First-principles data

| Crystal | Space group | Case | Method | Remark | Result | measured |
|---|---|---|---|---|---|---|
| NbWS4 | Cm | +1.8% shear strain between [001] and [010] | PBE+D3(BJ) | - | calculated bandgap 0.0 eV | - |
| SrPbHfTiO6 | I-4 | - | LDA | - | enthalpy of formation -3.2 eV atom⁻¹ | - |
| Sn2CO2 | - | free-standing 2D crystal, both in-plane lattice constants changed by +6% | r2SCAN | - | lowest ω_opt(Γ) (< 0 if imaginary) 123.8 cm-1 | - |
| MoSi2C3 | P3m1 | - | PBEsol | - | electronic density of states near the Fermi level (within about 0.4 eV) 0.338 states/eV per atom | - |
| CuSe3 | P4/mmm | - | PET-OMAD-S (machine-learned potential) | - | elastic stiffness constant C44 1.57 GPa; νH 0.341 | - |
| BiPTe | P3m1 | - | PBE+D3(BJ) | - | enthalpy of formation 0.1 eV atom⁻¹ | - |
| PbSi3C4 | P3m1 | - | PET-OMat-S (machine-learned potential) | - | lowest ω_opt(Γ) (< 0 if imaginary) 84.30 cm-1 | - |
| CuCd | Fd-3m | - | r2SCAN | - | lowest ω_opt(Γ) (< 0 if imaginary) 110.5 cm-1 | - |
| K5CuSb2 | R-3m | (0001) biaxial strain, ε = +2.4% | r2SCAN+D3(BJ)-ATM | - | strain energy 5.766 meV/atom; mean biaxial stress (tension positive) 1.053 GPa | - |
| MnPtNi6 | P4/mmm | at p = 20 GPa | LDA | - | electronic density of states near the Fermi level (within about 0.2 eV) 1.650 states/eV per atom; degree of spin polarisation around EF -16.27 %; maximum site-projected spin moment 2.614 μB | - |
| Ru4Co | R-3m | - | PBEsol | - | magnetic moment 0.3 μB/atom | - |
| SrLaZnSbO6 | F-43m | - | PBEsol | - | enthalpy of formation -2.3 eV atom⁻¹ | - |
| SnSiO4 | P21/c | - | PBEsol | - | static dielectric constant ε0 15 | - |
| ordered Ta0.5Nb0.5C | P-6m2 | (0001) biaxial strain, ε = +0.8% | LDA | - | electronic density of states near the Fermi level (within about 0.2 eV) 0.421 states/eV per atom; average band velocity magnitude at EF 6.375 10⁵ m/s; strain energy 3.076 meV/atom; mean biaxial stress (tension positive) 4.694 GPa | - |
| YAlBN3 | P3m1 | - | HSE06@PBE | - | calculated bandgap 2.8 eV | - |
| Pb3SO6 | Cmcm | - | r2SCAN+rVV10 | - | enthalpy of formation -1.5 eV atom⁻¹ | Pb3SO6 (P21/m): formation enthalpy -334.4 kcal/mol (298 K) |
| Mn6FeNi7 | P4/mmm | (001) biaxial strain, ε = -4.5% | PBE | - | magnetic moment 2.1 μB/atom | - |
| In3Na5O4 | C2/m | - | SevenNet-0 (machine-learned potential) | without LO-TO splitting | highest optical phonon frequency at Γ 385 cm-1 | - |
| AlBN2 | R3m | - | r2SCAN | - | lowest ω_opt(Γ) (< 0 if imaginary) 318.7 cm-1 | - |
| MoFeGa2Ge2 | P-4m2 | under uniaxial strain of -1.6% in the [100] direction | LDA | - | mean atomic volume 15 Å^3/atom | - |
| TiFeO3 | R3c | - | WC | - | electronic density of states near the Fermi level (within about 0.2 eV) 0.496 states/eV per atom; degree of spin polarisation around EF -100 %; maximum site-projected spin moment 3.342 μB | TiFeO3 (R-3): ordered moment 4 μB (for Fe, approximate, neutron diffraction) |
| Pt2CuIn | P4/mmm | under uniaxial strain of -1% in the [100] direction | PET-OMat-S (machine-learned potential) | - | mean atomic volume 16 Å^3/atom | - |
| Ga4Se3S | P-6m2 | - | PBE+D3(BJ) | - | enthalpy of formation -0.6 eV atom⁻¹ | - |
| Hf2CSi | Pmmn | at 3 GPa | r2SCAN+SOC | - | mean atomic volume 15 Å^3/atom | - |
| wurtzite aluminium phosphide | P63mc | under uniaxial strain of -1% in the [1-100] direction | PBEsol | - | a-axis length 3.836 Å; c-axis lattice parameter 6.350 Å; mass per unit volume 2.363 g/cm3; mean NN distance 2.358 Å; smallest first-neighbour distance of aluminum 2.358 Å; d_max from Al to its first coordination shell 2.375 Å | unstrained AlP (zincblende, F-43m): density 2.424 g/cm³ (calculated from crystal structure) |
| Co3NiSi8 | I4/mmm | - | PBE | - | a-axis length 5.387 Å; c-axis lattice parameter 10.73 Å; mass per unit volume 4.907 g/cm3; mean NN distance 2.325 Å; smallest first-neighbour distance of cobalt 2.323 Å; d_max from Co to its first coordination shell 2.323 Å | - |
| Ba2CrNiO6 | P4/mmm | - | PET-OMat-S (machine-learned potential) | doubtful: it relaxed to a cell whose proportions differ from the given one's by over 8% | G_VRH 69.93 GPa; Hill-averaged Young's modulus 171.1 GPa; elastic stiffness constant C11 204.6 GPa; elastic stiffness constant C12 61.70 GPa; elastic stiffness constant C13 64.43 GPa; elastic stiffness constant C33 146.3 GPa | - |
| NaCl (table salt) | P63/mmc | - | PBE | - | average high-frequency dielectric constant 2.470; n∞ (orientational average) 1.572; birefringence Δn (ne − no) 0.019 | NaCl (Fm-3m): refractive index 1.54 (approximate); NaCl (cubic, Fm-3m): electronic permittivity 2.25 |
| paraelectric LN | R-3c | - | PBE | - | mean atomic volume 11 Å^3/atom | volume 10.29 Å³/atom (diffraction) |
| BaSrMg4As4 | P-3m1 | - | HSE06@PBE | - | calculated bandgap 1.8 eV | - |
| Li2TaNbO6 | R-3 | - | PBE | without LO-TO splitting | highest optical phonon frequency at Γ 865 cm-1 | - |
| Al4Te2SeS | P3m1 | (0001) biaxial strain, ε = +1.6% | GW (G₀W₀@PBEsol) | - | calculated min. direct gap 1.654 eV | - |